Simulation summary

r2SCAN+rVV10 gives Mg2RhAgSb2 (P-4m2, No. 115) an atomic volume of 21.1 A^3/atom.

r2SCAN+rVV10 predicts that InBF4 (Pnma, No. 62) has an atomic volume of 14.8 A^3/atom. Measurements on it find a volume of 16.09 Å³/atom (diffraction).

r²SCAN predicts that RbAu(OH)4 (Amm2, No. 38) has an atomic volume of 11.9 A^3/atom.

r²SCAN predicts that Cd5Sn3Ge2N10 (I-4, No. 82) has an atomic volume of 14.5 A^3/atom.

rev-vdW-DF2 gives Ti3HBr5 (Cm, No. 8) an atomic volume of 21.3 A^3/atom.

r²SCAN gives C15 LaOs2 (Fd-3m) (no spin) an atomic volume of 19.2 A^3/atom. As measured, LaOs2 (Fd-3m) has a volume of 19.29 Å³/atom (diffraction).

r²SCAN predicts that ordered Hf0.5Ti0.5N (P63/mmc, No. 194) has an atomic volume of 10.5 A^3/atom.

r²SCAN predicts that RuO2 (P42/mnm) has an atomic volume of 10.5 A^3/atom. As measured, RuO2 (P42/mnm) has a volume of 10.45 Å³/atom (diffraction).

r²SCAN predicts that Lu3Co2Si3 (Cmcm, No. 63) has an atomic volume of 17.0 A^3/atom.

r²SCAN predicts that ScHf2CN2 (P4/nmm, No. 129) has an atomic volume of 11.8 A^3/atom.

r²SCAN predicts that Zr3N4 (Cmmm) has an atomic volume of 13.5 A^3/atom. Experiment gives Zr3N4 (I-43d) a volume of 10.94 Å³/atom (diffraction).

r²SCAN gives BaSnAs2 (C2/c, No. 15) (nonmagnetic calculation) an atomic volume of 32.0 A^3/atom.

r²SCAN gives K2Ba3Mg2H12 (R-3m, No. 166) an atomic volume of 16.3 A^3/atom.

r²SCAN predicts that LuScAl19B42 (Pm, No. 6) has an atomic volume of 8.7 A^3/atom.

r2SCAN+rVV10 predicts that Sr7RuBi2 (Cmc21, No. 36) has an atomic volume of 38.8 A^3/atom.

r²SCAN gives Y2Zr3Ta2C6 (R-3m) an atomic volume of 14.2 A^3/atom.

r2SCAN+rVV10 predicts that In2Ga3O6(AsO4) (P-3, No. 147) has an atomic volume of 11.4 A^3/atom.

HSE06+D3 gives ordered Ge0.0625Si0.9375C (P3m1, No. 156) an atomic volume of 10.2 A^3/atom.

GGA-PBEsol predicts that CdTe2 (Pnnm, No. 58) has an atomic volume of 31.0 A^3/atom.

HSE predicts that NaBaMnAlS4 (I-4, No. 82) has an atomic volume of 24.0 A^3/atom.

HSE gives Ba3In2O6 (I4/mmm) an atomic volume of 17.3 A^3/atom. Experimentally, it has a volume of 17.29 Å³/atom (diffraction).

r²SCAN gives SrSc34O6N29 (I4/m, No. 87) an atomic volume of 11.4 A^3/atom.

HSE06+D3 gives Ca2Cd2As2Te (R-3m) an atomic volume of 25.0 A^3/atom.

HSE gives Ga2Si2O7 (P-1, No. 2) (nonmagnetic calculation) an atomic volume of 11.1 A^3/atom.